Computed values

When Fe3PtNi4 (Pmmm) (-0.5% uniaxial strain along [100]) is calculated with PET-OMat-S (machine-learned potential), the V/N is 11.9 Å³/atom.
When Sc4AsTeSe3 (P-1) (P-1 site ordering, fraction of unlike pairs = 44%) is calculated with r2SCAN+SOC (remark: doubtful: it includes the strain energy of another functional's geometry), the formation energy per atom is -1.70 eV per atom.
When CaNaAuGeS4 (C2) ((010) biaxial strain, ε = -1.5%) is calculated with r2SCAN, the V/N is 23.1 Å³/atom.
When ordered Zr0.75Ti0.25S2 (R-3m) (1 GPa) is calculated with HSE06+D3, the V/N is 21.9 Å³/atom.
When Fe8S4TeSe3 (I4mm) is calculated with PBEsol+DMFT, the largest lasting magnetic moment of any d shell in the paramagnetic regime is 0.371 Bohr magnetons, the largest instantaneous d-shell magnetic moment is 1.849 Bohr magnetons and the quasiparticle mass enhancement factor m*/mb is 1.566.
When Hf5Al4 (P6_3/mcm) is calculated with r2SCAN, the bulk modulus B0 is 116 GPa.
We ran MACE-MPA-0 (machine-learned potential) on TiNb6Al (Amm2) and found that its bulk modulus B0 is 147 GPa.
We ran PBEsol on D022 TaPd3 (I4/mmm) (+1% biaxial strain in the (110) plane) and found that its V/N is 15.1 Å³/atom. In the lab, unstrained TaPd3 (I4/mmm) shows a volume of 15.01 Å³/atom (diffraction).
We ran TASK on Mn2B3 (P6_3/mmc) and found that its average DOS within approximately ±0.2 eV of the Fermi level is 0.445 states/eV per atom.
When strontium hafnium selenide (SrHfSe3) (Amm2) is calculated with r2SCAN, the strong-absorption onset (α = 10 μm⁻¹) is 1.786 eV, the R at 589 nm is 33.63 %, the refractive index at a wavelength of 589 nm is 3.571, the absorption index k at 589 nm is 0.792, the refractive index at a wavelength of 193 nm is 2.199 and the absorption index k at 193 nm is 1.421.
We ran HSE06 on BaRh3Cu2 (P6/mmm) (remark: without LO-TO splitting) and found that its highest phonon wavenumber at q = 0 (without LO–TO splitting) is 250 cm⁻¹.
We ran HSEsol on ZrRuCoAl (F-43m) (same cell size and shape as ZrRuCoGa) and found that its max. atomic spin moment ms is 0.001 Bohr magnetons.
When Cd2SnSe3S (Cm) (+3.6% uniaxial strain along [001], other dimensions held) is calculated with PBEsol+D3(BJ), the calculated lowest direct bandgap is 1.198 eV.
When tetragonal cesium lead bromide (under uniaxial strain of -3% in the [001] direction, other dimensions fixed) is calculated with r2SCAN+D3(BJ), the hole conductivity effective mass (directional harmonic mean) is 0.207 m0. Measurements on unstrained CsPbBr3 (Pnma) find a hole mass of 0.24 m_e (single crystal, angle-resolved photoelectron spectroscopy).
We ran PET-MAD-S 1.6 (machine-learned potential) on Ca2Mg5Si3 (P4mm) and found that its V/N is 22.7 Å³/atom.
When Pt7Cu (Fm-3m) (under uniaxial strain of +2% in the [111] direction) is calculated with HSE06, the average DOS within approximately ±0.2 eV of the Fermi level is 0.661 states/eV per atom.
When L12 Pt3Ag (Pm-3m) (under uniaxial strain of -0.5% in the [110] direction) is calculated with EAM (force field), the V/N is 15.0 Å³/atom. In the lab, unstrained Pt3Ag (Pm-3m) shows a volume of 14.83 Å³/atom (diffraction).
We ran r2SCAN+D3(BJ)-ATM+SOC on MgCdRh8Zn4Sn2 (I4/mmm) and found that its V/N is 14.5 Å³/atom.
We ran SevenNet-0 (machine-learned potential) on Cs4RbAuO2Te (P4/mmm) (on the lattice of Cs4RbAuO2Se) and found that its elastic stiffness constant C44 is 5.54 GPa, its Poisson's ratio (Hill) is 0.323, its longitudinal sound speed in the polycrystalline material is 2.417 km/s, its polycrystalline transverse sound velocity is 1.237 km/s and its θD^el is 122.7 K.
We ran r2SCAN on ZnInAlSeTe3 (P1) and found that its hole conductivity effective mass (directional harmonic mean) is 0.302 m0.
We ran GW (G0W0 from PBEsol) on wurtzite aluminum phosphide (-2.25% (0001) biaxial strain, out-of-plane dimension fixed) and found that its calculated lowest direct bandgap is 3.634 eV. When unstrained AlP (F-43m) is measured, the smallest direct gap is 3.62 eV.
When B7As3Sb4 (R3) ((0001) biaxial strain, ε = -1.2%) is calculated with r2SCAN, the electron effective mass m* is 0.30 m0.
We ran DD-RSH-CAM on strontium orthogermanate (Sr2GeO4) (Ama2) and found that its calculated energy gap is 6.68 eV.
We ran PBEsol on Rb2Sc2P2S (I4/mmm) and found that its V/N is 27.1 Å³/atom.